formula & space group & system & functional & remark & result & lab value \\
\hline
rock-salt RbCl & - & - & PBEsol+D3(BJ) & - & V/N 33.1 Å3/atom & volume = 35.60 Å³/atom (diffraction) \\
GaAl2Sb3 & Cc & - & PBEsol+D3(BJ) & - & hole eff. mass (directional harmonic avg.) 0.134 m_e & - \\
rhombohedral LaZrBr$_{2}$ & R3m, rhombohedral & -1% biaxial strain parallel to (0001) & PBE+D3(BJ) & - & calculated electronic band gap 0.00 eV & - \\
Re3B & Cmcm & -0.5% uniaxial strain along [100] & PET-MAD-S 1.6 (machine-learned potential) & - & V/N 12.4 Å3/atom & unstrained Re3B (Cmcm): volume = 12.21 Å³/atom (diffraction) \\
orthorhombic K$_{2}$NaGaP$_{2}$ & Ibam, orthorhombic & under uniaxial strain of +3% in the [010] direction, other dimensions fixed & GLLB-SC & doubtful: the k-points may have missed a band edge, or a crossing of bands & calculated direct band gap 3.118 eV & - \\
ZrP2 & Pnma & - & GGA-PBEsol & - & calculated electronic band gap 0.00 eV & - \\
orthorhombic MoFeNi$_{2}$ & Pmmm, orthorhombic & - & GGA-PBEsol & - & unit cell dimension a 2.544 angstrom; lattice parameter b 3.673 angstrom; unit-cell edge length c 5.014 angstrom; theoretical density 9.542 g/cm³; average nearest-neighbour interatomic distance 2.466 angstrom & - \\
zinc-blende AlP & - & under uniaxial strain of +3% in the [001] direction, other dimensions fixed & GGA-PBE & - & lowest zone-centre optic mode frequency (negative when imaginary) 410.1 cm⁻¹; mean electronic dielectric constant ε$_{∞}$ 8.222; mean long-wavelength refractive index 2.867; Δn (n$_{e}$ − n$_{o}$) 0.028 & unstrained AlP (F-43m): refractive index = 2.97 (at the band-gap energy); unstrained AlP (zinc-blende, F-43m): electronic permittivity = 7.5 \\
Pb2ZrTiO6 & Pmm2 & - & r²SCAN & doubtful & electron band mass 1.15 m_e & - \\
HfZr2N3 & P2/m & +0.75% biaxial strain in the (001) plane & GGA-PBE & - & V/N 12.1 Å3/atom & - \\
HfTi3O8 & P2/m & -0.5% biaxial strain in the (001) plane & GGA-PBE & - & hole eff. mass (directional harmonic avg.) 2.346 m_e; E$_{strain}$ 0.530 meV atom⁻¹; average of the two in-plane principal stresses (tension taken as positive) -1.507 GPa & - \\
tetragonal ordered HfGe$_{0.5}$Si$_{0.5}$O$_{4}$ & I-4, tetragonal & - & MACE-MPA-0 (machine-learned potential) & - & bulk elastic modulus 223 GPa & - \\
hexagonal YAlO3 & P63/mmc & - & HSE06@PBE & - & calculated electronic band gap 5.43 eV & - \\
tetragonal La$_{2}$S$_{2}$Te & I4/mmm, tetragonal & at 2 GPa & SCAN & - & V/N 29.1 Å3/atom & - \\
trigonal ordered Mg$_{0.25}$Cd$_{0.75}$O & P3m1, trigonal & - & SevenNet-0 (machine-learned potential) & - & ΔE$_{f}$ -1.41 eV/atom & - \\
monoclinic TiSe$_{2}$O$_{6}$ & P2$_{1}$/c, monoclinic & +0.8% biaxial strain parallel to (001) & mBJ & - & calculated direct band gap 3.449 eV & - \\
tetragonal TaNb$_{2}$Ru$_{9}$ & P4/mmm, tetragonal & - & GGA-PBE & - & unit cell dimension a 3.892 angstrom; unit-cell edge length c 11.69 angstrom; theoretical density 11.97 g/cm³; average nearest-neighbour interatomic distance 2.751 angstrom; shortest center-to-vertex distance in the Ta coordination polyhedron 2.752 angstrom; distance from tantalum to the furthest atom in its first coordination sphere 2.755 angstrom & - \\
hexagonal BaAlBO$_{3}$F$_{2}$ & P-62c, hexagonal & - & revPBE & doubtful: it includes the strain energy of another functional's geometry & ΔE$_{f}$ -3.02 eV/atom & - \\
Co2PdNi4 & R-3m & - & PET-OMat-S (machine-learned potential) & - & single-crystal elastic constant C44 78.87 GPa; Hill-averaged Poisson ratio 0.281; longitudinal acoustic velocity (polycrystalline average) 5.611 km s⁻¹; transverse acoustic velocity v$_{T}$ in polycrystalline form 3.098 km s⁻¹; elastic Debye temperature θ$_{D}$ 454.4 K & - \\
LiCuGa2S4 & Fmm2 & - & PBE+D3(BJ) & doubtful: it includes the strain energy of another functional's geometry & ΔE relative to the I-4 configuration 9.990 meV atom⁻¹ & - \\
orthorhombic ordered Ba$_{0.5}$Sr$_{0.5}$Hf$_{0.5}$Zr$_{0.5}$O$_{3}$ & Pmmm, orthorhombic & - & GGA-PBEsol & - & distance from oxygen to the furthest atom in its first coordination sphere 2.079 angstrom & - \\
cubic CaF$_{2}$ & Fm-3m, cubic & under uniaxial strain of +1.5% in the [110] direction, other dimensions fixed & r²SCAN & - & E$_{strain}$ 0.871 meV atom⁻¹; uniaxial stress (tension positive) 2.091 GPa & - \\
tetragonal CoNi$_{3}$Si$_{8}$ & P4/mmm, tetragonal & - & r²SCAN & doubtful: it includes the strain energy of another functional's geometry & ΔE$_{f}$ -0.40 eV/atom & - \\
diamond-cubic Ge & Fd-3m, cubic & - & DFT-LDA & - & Voigt–Reuss–Hill shear modulus 55.19 GPa; E$_{VRH}$ 132.2 GPa; single-crystal elastic constant C11 127.8 GPa; single-crystal elastic constant C12 45.31 GPa; single-crystal elastic constant C44 67.10 GPa & shear modulus = 54.8 GPa, Young's modulus = 132 GPa, C11 = 129 GPa (diamond), C12 = 47.9 GPa (diamond, single crystal), C44 = 67.1 GPa (diamond structure) \\